DFT results

Crystal, Symmetry, Theory, Result, measured
Nb2Hf2C3, "I4/mmm, #139", SevenNet-0 (machine-learned potential), atomic volume 14 Å³/atom, -
hexagonal lithium phosphide, "P6_3/mmc, #194", GGA-PBEsol, bulk modulus B 41 GPa, "bulk modulus = 30 GPa (hexagonal Na3As-type, powder, 300 K, XRD pressure-volume data)"